Simulation summary

gamma-CoV2O6 (space group P-1) by DFT-HSE06 -> mean atomic volume 11.2 Å3/atom [expt.: volume = 11.04 Å³/atom (diffraction)]
SrCo4As12 (space group Im-3) by revTPSS -> mean atomic volume 16.6 Å3/atom
Zn₂Si₂AsP₃ (space group C2, #5) by DFT-r2SCAN -> mean atomic volume 19.5 Å3/atom
Ba₂Sc₂O₅ (space group Pbam, #55) by DFT-r2SCAN -> mean atomic volume 15.6 Å3/atom